Calculated properties

Task: estimate the HSE06 result for Ag3S2SbSe2 (space group C2, No. 5).
Answer: calculated Eg (direct) 0.97 eV, D_calc 5.28 g/cm³ and E_compound − E_competing phases 7 meV per atom

Q: What does r2SCAN+rVV10 give for Cd2Hg2MgTe5 (space group I-4m2, No. 119)?
A: The D_calc is 6.22 g/cm³, the E_compound − E_competing phases is 4 meV per atom and the cohesive energy per atom is 2.32 eV atom⁻¹.

Task: estimate the ensemble Monte Carlo (on r2SCAN's valleys corrected by HSE06) result for CsCuS3Zr (space group Cmcm, No. 63) (remark: with couplings borrowed from higher states, still rising where the simulation ends).
Answer: electron peak velocity v_peak 0.87 10⁷ cm/s

Task: estimate the HSE06 result for Gd2Se4Sr (space group I-42d, No. 122).
Answer: calculated band gap 2.57 eV

Q: What does strained cells' stresses (r2SCAN) give for MgB4 (magnesium tetraboride) (space group Pnma, No. 62) (temperature: 900, bands: hse06, carriers: electrons, doping: 19)?
A: The longitudinal modulus CL as entered in AMSET is 324 GPa.

Task: estimate the r2SCAN with the gap of HSE06, with independent particles result for BCsN2Na2 (space group I4/mmm, No. 139).
Answer: largest principal refractive index at 450 nm 2.06

Task: estimate the anisotropic Eliashberg theory in r2SCAN result for Ge3LaMo (space group P63/mmc, No. 194).
Answer: anisotropic Eliashberg Tc (r2SCAN) 5.5 K

Experiment gives NdScO3 (Pnma) a band gap of 5.52 eV (film, ellipsometry).
Q: What does HSE06 give for NdScO3 (space group Pnma) (remark: 4f levels left out)?
A: The calculated band gap is 6.15 eV.

Q: What does r²SCAN give for the (10-3) face of La2NiO6Rh (space group P21/c, No. 14)?
A: The specific surface energy is 1.45 J/m².

Q: What does r²SCAN give for C4FeSc3 (space group Immm, No. 71)?
A: The ΔEf is -0.50 eV atom⁻¹.

Q: What does an optimally tuned hybrid with spin-orbit coupling give for Cd2Sb2O7 (cadmium pyroantimonate) (space group Fd-3m, No. 227)?
A: The calculated band gap is 2.82 eV.

In experiments on LaAlO3 (perovskite, R-3c), the band gap is 5.6 eV.
Task: estimate the HSE06 result for cubic LaAlO3 (space group Pm-3m).
Answer: calculated Eg (direct) 5.02 eV

Q: What does r²SCAN give for cubic zinc peroxide?
A: The phonon thermal conductivity κph in the direction where it is highest, from the Boltzmann equation with r2SCAN at room temperature is 12.86 W m-1 K-1.

Q: What does HSE06 give for GeBr2F2 (space group C2/c)?
A: The calculated band gap is 4.84 eV.

Q: What does r²SCAN give for the (10-12) face of NiAs-type AuSn?
A: The electron work function is 4.65 eV.

Task: estimate the r2SCAN+U, with HSE06's ε∞ result for AgFeMo2O8 (space group P2/c).
Answer: highest Γ-point phonon frequency including LO–TO splitting 940 cm⁻¹ and largest principal refractive index 2.45

Q: What does r²SCAN give for antiperovskite IrMn3N (space group Pm-3m, No. 221)?
A: The 1/α at 30.4 nm (TDDFT) is 17.2 nm, the 1/α at 58.4 nm (TDDFT) is 6.0 nm, the TDDFT reflectance at 30.4 nm is 1 % and the TDDFT reflectance at 58.4 nm is 18.1 %.

Q: What does Boltzmann equation in r2SCAN give for BiTaO4 (bismuth tantalate) (space group P-1, No. 2)?
A: The wave-like tunneling fraction of the lattice thermal conductivity at room temperature from the Boltzmann transport equation with r2SCAN is 31.28 %, the lattice thermal conductivity anisotropy ratio κ_max/κ_min at room temperature (BTE, r2SCAN) is 1.34, the lattice thermal conductivity along the least conductive direction at room temperature (r2SCAN) is 1.79 W m-1 K-1, the mean phonon Γ/ω at room temperature (r2SCAN BTE) is 4.00 % and the average κL at room temperature (BTE, r2SCAN) is 2.07 W m-1 K-1.

Task: estimate the isotropic Eliashberg theory in r2SCAN result for TbOsB2 (space group Pnma).
Answer: superconducting transition temperature from isotropic Eliashberg theory 3.6 K

Q: What does r²SCAN give for Ba5Rh6O18 (space group Im-3)?
A: The ΔEf is -1.55 eV atom⁻¹.

Task: estimate the r2SCAN, for the best-conducting or the mean polarisation result for Sc3Sn7 (space group Cmmm, No. 65).
Answer: lowest plasmon energy ħω_p (highest-conductivity or averaged polarization) 14.23 eV

Task: estimate the r²SCAN result for Au4Ni3 (space group I4/mmm, No. 139).
Answer: current spin polarization P (majority minus minority) 29 %, lowest plasma frequency ωp along any direction 4.91 eV, free-carrier plasma frequency along the direction where it is highest 5.00 eV, product of bulk resistivity and electron mean free path 10.9 10⁻¹⁶ Ω m², ρλ along the best axis 10.7 10⁻¹⁶ Ω m² and (ρλ)_max (worst axis) 11.4 10⁻¹⁶ Ω m²

Task: estimate the r2SCAN+rVV10 result for CdInSbSe (space group R3m, No. 160).
Answer: ΔEf -0.43 eV atom⁻¹

Q: What does PBEsol give for the (21-30) face of Al3Hf2Ru (space group P63/mmc, No. 194)?
A: The electron work function is 4.07 eV.

Task: estimate the r2SCAN+rVV10 result for Cl3INb (space group Immm, No. 71).
Answer: phonon thermal conductivity κph in the direction where it is highest, from the Boltzmann equation with r2SCAN at room temperature 3.64 W m-1 K-1

Q: What does r²SCAN give for the (013) face of OsTe2Th3 (space group Pnma, No. 62)?
A: The specific surface energy is 0.79 J/m².

Q: What does r2SCAN+U give for CrCsO8S2 (space group C2/m, No. 12)?
A: The ΔEf is -1.94 eV atom⁻¹.

Q: What does r²SCAN give for B2NiW (space group Amm2, No. 38)?
A: The cell volume per atom is 9.3 Å³ per atom.

Q: What does r²SCAN give for the (10-10) face of AlCZr2 MAX phase (space group P63/mmc, No. 194)?
A: The electron work function is 3.39 eV.

Task: estimate the r2SCAN+rVV10 result for the (100) face of AgGeInS4 (space group I-4, No. 82).
Answer: ionization potential (IP) 6.57 eV

Task: estimate the r²SCAN result for Si3Ti2 (space group Fmmm, No. 69).
Answer: current spin polarization P (majority minus minority) 0.00 %, lowest plasma frequency ωp along any direction 2.11 eV, free-carrier plasma frequency along the direction where it is highest 2.63 eV, product of bulk resistivity and electron mean free path 36.1 10⁻¹⁶ Ω m², ρλ along the best axis 29.4 10⁻¹⁶ Ω m² and (ρλ)_max (worst axis) 43.6 10⁻¹⁶ Ω m²

Task: estimate the an optimally tuned hybrid (PBE-based, with a spin-orbit correction) result for ScGaO3 (space group Pna21).
Answer: calculated optimally tuned hybrid-functional separation between the lowest direct gap and the fundamental gap 0.00 eV